Computed values

cadmium(II) sulfide(112̄0) surface [R3m, No. 160], thickness t = 6.2 Å; hybrid DFT (HSE06); mean distance to the nearest neighbour: 2.480 Å; distance between the film's outermost nuclei: 4.390 Å; shortest distance between two atoms: 2.444 Å
ScWN3 [P21/m], (001) surface, 7.5 Å film; DFT (r2SCAN); electron affinity: 3.30 eV
CuAgLi₄ [Amm2, No. 38]; DFT (r2SCAN); formation energy: -0.03 eV/atom
Y₆Sb₅Se [C2/m, No. 12]; DFT (r2SCAN); volume: 29.0 Å³/atom
Al8As7Sb [Cm], Pb substituting for Al (site 5 of 8), 1 in 16; hybrid DFT (HSE06); calculated gap between filled and empty levels: 0.000 eV
manganese fluorotitanate [Fm3̄m, No. 225], neutral Heᵢ center, periodic cell with 32 atoms; r²SCAN+rVV10; calculated widest gap near the Fermi level: 1.664 eV; calculated gap between filled and empty levels: 1.664 eV
CuAgCo₂ [I4/mmm, No. 139]; MACE-MPA-0 (machine-learned potential); volume: 13.0 Å³/atom
BSi2P [I-42d]; DFT (PBEsol); volume: 15.1 Å³/atom
Mg2BeCdS4 [R3m], In substituting for Cd (site 1 of 2), 1 in 6; optB86b-vdW (remark: doubtful: it includes the strain energy of another functional's geometry); substitution energy: 1.18 eV
ordered Sc₂Te₀.₅Se₀.₅ [P2₁/m, No. 11]; hybrid DFT (HSE06); density of states within about 0.4 eV of the Fermi level: 0.762 states/eV per atom
beta-tungsten diphosphide; PET-OMAD-S (machine-learned potential); volume: 14.5 Å³/atom [observed: volume = 14.64 Å³/atom (diffraction)]
HgZn3O4 [Pmn21], Al substituting for Hg, 1 in 4; DFT (PBEsol); substitution energy: -5.86 eV
Mg3VRh4 [P4/mmm]; N12; density of states within about 0.4 eV of the Fermi level: 0.776 states/eV per atom; spin polarisation near the Fermi level: 9.86 %; largest spin moment on one atom: 0.274 μB
IrSr₃O₆ [P2₁/c, No. 14], neutral Va_O center (site 3 of 3), periodic cell with 40 atoms; DFT (PBEsol) (remark: not the ground state); net spin moment of the cell: 10 μB; largest spin moment on one atom: 1.230 μB
In2Te3 [R-3c], (0001) surface, 10.0 Å film; TASK; ionization potential: 5.76 eV
SrFrF₃ [Pm3̄m, No. 221], neutral Va_Sr center, 35-atom cell, chemical potentials of the pure elements; r²SCAN+rVV10; formation energy: 14.74 eV